Computed values

Mo2Si3C5 [#160] was studied in rev-vdW-DF2, where its average DOS within approximately ±0.2 eV of the Fermi level equals 0.375 states/eV per atom.
Within SCAN, Ti3Ru [Immm] is found to have an average DOS within approximately ±0.2 eV of the Fermi level of 1.019 states/eV per atom and an average Fermi velocity of 2.754 10⁵ m/s.
YCo2NiB [#123] (constrained to the YRh2NiB lattice) was studied in HISS, where its average DOS within approximately ±0.2 eV of the Fermi level equals 0.298 states/eV per atom, its spin polarization near the Fermi level equals -24.11 % and its maximum local spin moment equals 2.111 μ_B.
Within vdW-DF3-opt2, ordered ZrS0.5Se0.5Te [#156] (uniaxial strain ∥ [11-20]: -0.5%) is found to have an average DOS within approximately ±0.2 eV of the Fermi level of 0.267 states/eV per atom, a strain energy of 0.207 meV atom⁻¹ and a σ (uniaxial, tension positive) of -0.392 GPa.
Within HSE, NiPt [#221] (constrained to the NiAl lattice) is found to have an average DOS within approximately ±0.2 eV of the Fermi level of 0.471 states/eV per atom, a spin polarization near the Fermi level of -73.80 % and a maximum local spin moment of 1.046 μ_B. Experimentally, unstrained Ni0.5Pt0.5 (alloy, Fm-3m) has an ordered moment of 0.28 μB (for Ni, magnetic diffuse neutron scattering).
Cu2In [Cmcm] (at 2 GPa) was studied in MS-B86bl, where its average DOS within approximately ±0.2 eV of the Fermi level equals 0.277 states/eV per atom.
Within r²SCAN, ScPdGa [#187] is found to have an average DOS within approximately ±0.2 eV of the Fermi level of 0.542 states/eV per atom, an average Fermi velocity of 4.730 10⁵ m/s, an unscreened plasma energy averaged over polarisation directions of 4.703 eV, an intraband plasma frequency ω_p (E ∥ ab) of 4.279 eV, a Drude plasma energy ħω_p along the c axis of 5.452 eV and a bulk resistivity × MFP, directional mean of 12.34 10⁻¹⁶ Ω m².
PdInAu2Sn2 [#160] was studied in GGA-PBEsol, where its average DOS within approximately ±0.2 eV of the Fermi level equals 0.391 states/eV per atom, its unscreened plasma energy averaged over polarisation directions equals 6.216 eV, its intraband plasma frequency ω_p (E ∥ ab) equals 6.392 eV, its Drude plasma energy ħω_p along the c axis equals 5.849 eV, its bulk resistivity × MFP, directional mean equals 11.98 10⁻¹⁶ Ω m² and its ρ_0λ within the basal plane equals 11.28 10⁻¹⁶ Ω m².